DFT results

formula & space group & case & method & remark & V/N [Å³ per atom] & experiment \\
\hline
tetragonal FePdPt2 & P4/mmm & - & r²SCAN & not the ground state & 14.5 & - \\
rhombohedral Al6As5GaP2 & R3m & - & PET-MAD-S 1.6 (machine-learned potential) & - & 22.2 & - \\
rhombohedral PbSSeSn & R3m & uniaxial strain ε = +0.8% along [1-100] & r²SCAN & - & 27.2 & - \\
tetragonal La2SbSe & P4/mmm & - & r2SCAN+D3(BJ) & - & 31.5 & - \\
rhombohedral F6NaRu & R-3 & - & BLYP & - & 14.4 & - \\
orthorhombic CdHgSe3Zn & Imm2 & - & PET-OMAD-S (machine-learned potential) & - & 26.3 & - \\
tetragonal MgScZr & I4mm & - & LAK & - & 24.2 & - \\
Zr2TiSnS6Se2 & Cm & - & HSE06+D3(BJ) & - & 21.5 & - \\
Pb2SeS3 & Pm & - & PET-OMat-S (machine-learned potential) & - & 29.4 & - \\
hexagonal AsC2SbTa4 & P-6m2 & - & rev-vdW-DF2 & - & 15.1 & - \\
cubic CrCu3 & Pm-3m & - & r²SCAN & not the ground state & 12.5 & - \\
trigonal GaHKP & P3m1 & - & rMS-RPBEl & - & 21.3 & - \\
rhombohedral In2N7Sc3Y2 & R3m & - & r²SCAN & - & 12.6 & - \\
orthorhombic perovskite KNbO3 & - & - & PBEsol & - & 12.8 & volume = 12.94 Å³/atom (diffraction) \\
CdZnS2 & P-4m2 & +0.8% uniaxial strain along [001] & PET-OMat-S (machine-learned potential) & - & 23.1 & - \\
Cd4SnS5 & I4/mmm & - & PET-MAD-S 1.6 (machine-learned potential) & - & 20.9 & - \\